Simulation summary

ordered Si0.5Ge0.5 (space group P3m1) was studied in GFN1-xTB (tight binding), where its calculated minimum vertical band gap equals 1.179 eV.
HfZrNb2O8 (space group Pmm2) (-1% biaxial strain in the (001) plane) was studied in DFT-PBEsol, where its atomic volume equals 10.5 Å^3/atom.
InAg7O4 (space group C2/m) was studied in MACE-MPA-0 (machine-learned potential), where its atomic volume equals 19.0 Å^3/atom.
B2 AlPd was studied in MACE-MPA-0 (machine-learned potential), where its K0 equals 150 GPa.
Li4CuInSn2 (space group R-3m) was studied in DFT-PBE, where its formation enthalpy equals -0.24 eV/atom.
Within DFT-PBE, S2W (space group P63/mmc) (+2.4% biaxial strain in the (0001) plane) is found to have a directionally averaged hole effective mass (harmonic mean) of 0.552 m_e. In the lab, S2W (single layer, P63/mmc) shows a hole mass of 0.4 m_e (monolayer, film, 110 K, ARPES).
An ultrathin sheet of Ge2MnSe4 was studied in rev-vdW-DF2, where its formation enthalpy equals -0.28 eV/atom.
Within WC, awaruite (FeNi3) (+1% uniaxial strain along [001]) (remark: doubtful) is found to have a mean Fermi velocity ⟨vF⟩ of 3.163 10⁵ m/s.
ordered Hf0.75Zr0.25O2 (space group Pmm2) was studied in DFT-PBEsol, where its density equals 9.611 g/cm^3, its mean distance to the closest neighbouring atom equals 2.060 angstrom, its unit-cell parameter a equals 3.561 angstrom, its unit cell dimension b equals 7.121 angstrom, its c lattice constant equals 5.142 angstrom and its mean distance d_avg of the 4 nearest atoms from the Zr site equals 2.072 angstrom.
Within DFT-PBE, tetragonal O3PbTi (+1% biaxial strain in the (001) plane) is found to have an ε⊥ (normal to the (001) plane) of -2.228 %.
Within DFT-PBE, CHfN5Zr5 (space group P3m1) is found to have a calculated Eg of 0.00 eV.
Within DFT-PBEsol, Hf2N6Ti3Zr (space group Cm) (+2% biaxial strain in the (001) plane, other dimensions held) is found to have a mean distance to the closest neighbouring atom of 2.152 angstrom, a shortest Ti–neighbor distance in the first coordination shell of 2.075 angstrom and a longest Ti–neighbour distance in the first coordination sphere of 2.377 angstrom.
O3RuSr (space group Cmcm) was studied in DFT (LDA), where its structural energy difference relative to the I4/mcm form equals 19.81 meV/atom.
Within DFT-PBEsol, TiVSi4 (space group Amm2) (+3.6% biaxial strain in the (001) plane) is found to have a unit-cell parameter a of 3.680 angstrom, a unit cell dimension b of 3.579 angstrom, a c lattice constant of 12.70 angstrom, a density of 4.192 g/cm^3, a mean distance to the closest neighbouring atom of 2.530 angstrom and a shortest Ti–neighbor distance in the first coordination shell of 2.621 angstrom.
ordered YSc2.5Ga0.5N4 (space group P4/mmm) (+2% biaxial strain in the (001) plane, other dimensions held) was studied in DFT-PBEsol, where its E(ε) − E(0) equals 12.61 meV/atom and its mean in-plane stress (negative in compression) equals 8.071 GPa.
CdMgO3Zn (space group P3m1) was studied in CHGNet 0.3.0 (machine-learned potential), where its min. optical phonon freq. at Γ (imag. as negative) equals 37.52 cm⁻¹.
Within DFT-PBEsol, cubic SrHfO3 (space group Pm-3m) is found to have an atomic volume of 13.9 Å^3/atom.
Within DFT-r2SCAN, ordered Hf0.25Zr0.25Ti0.5O2 (space group Cm) (-3% uniaxial strain along [010]) is found to have an E(ε) − E(0) of 8.062 meV/atom and a σ_uniaxial (tensile > 0) of -6.313 GPa.
A15 SnV3 (space group Pm-3n) (+1.5% biaxial strain in the (001) plane) was studied in DFT-PBE, where its electronic density of states near the Fermi level (within about 0.2 eV) equals 1.421 states/eV per atom, its E(ε) − E(0) equals 3.113 meV/atom and its mean in-plane stress (negative in compression) equals 2.820 GPa.
Te2Zr (space group P63/mmc) was studied in PET-MAD-S 1.6 (machine-learned potential) (remark: doubtful: it includes the strain energy of another functional's geometry), where its formation enthalpy equals -0.94 eV/atom. Experiment gives Te2Zr (P-3m1) a formation enthalpy of -294.1 kJ/mol (powder, 298.15 K, fluorine combustion calorimetry).
CrSi (space group P63/mmc) (spins ferromagnetic) was studied in DFT-PBE, where its magnetic moment equals 0.92 μB per atom.
Li2Rh4ScTa (space group R-3m) was studied in PET-OMat-S (machine-learned potential), where its formation enthalpy equals -0.59 eV/atom.
AlBa2NbO6 (space group Fm-3m) was studied in PBE+D3(BJ) (remark: doubtful), where its conduction-band effective mass equals 1.03 m_e.
ordered AlSe0.75S0.25 (space group P3m1) was studied in PBE+D3(BJ), where its min. optical phonon freq. at Γ (imag. as negative) equals 22.12 cm⁻¹ and its average high-frequency dielectric constant equals 6.547.
Within SevenNet-l3i5 (machine-learned potential), Al5PAs3Sb (space group R3m) (remark: without LO-TO splitting) is found to have a maximum zone-center phonon frequency (no LO-TO splitting) of 389 cm⁻¹.
Within DFT-PBEsol, OS3Tl2Y2 (space group Pm) (+1% biaxial strain in the (001) plane) is found to have a directionally averaged hole effective mass (harmonic mean) of 0.413 m_e, an E(ε) − E(0) of 1.483 meV/atom and a mean in-plane stress (negative in compression) of 1.075 GPa.
Within DFT-r2SCAN, Al2IrRh (space group P4/mmm) is found to have an electronic density of states near the Fermi level (within about 0.2 eV) of 0.281 states/eV per atom and a mean Fermi velocity ⟨vF⟩ of 4.680 10⁵ m/s.
fcc Au was studied in DFT (LDA), where its atomic volume equals 16.9 Å^3/atom. Experimentally, it has a volume of 16.88 Å³/atom (293 K, diffraction).
Within DFT-PBEsol, wurtzite InSb (-1% biaxial strain in the (0001) plane) is found to have a min. optical phonon freq. at Γ (imag. as negative) of 28.94 cm⁻¹.
Au2Ge2Te5 (space group P-3m1) was studied in rVV10, where its atomic volume equals 27.2 Å^3/atom.
WMo2N3 (space group P-6m2) (+2% biaxial strain in the (11-20) plane) was studied in rSCAN, where its calculated Eg equals 0.00 eV.
GaInO6Zn3 (space group R3m) was studied in DFT-PBE, where its directionally averaged hole effective mass (harmonic mean) equals 0.975 m_e.